Calculated properties

| crystal | symmetry | functional | average volume per atom [Å3/atom] | measured |
|---|---|---|---|---|
| diopside (CaMgSi2O6) | C2/c | PET-OMat-S (machine-learned potential) | 11.4 | volume 10.98 Å³/atom (diffraction) |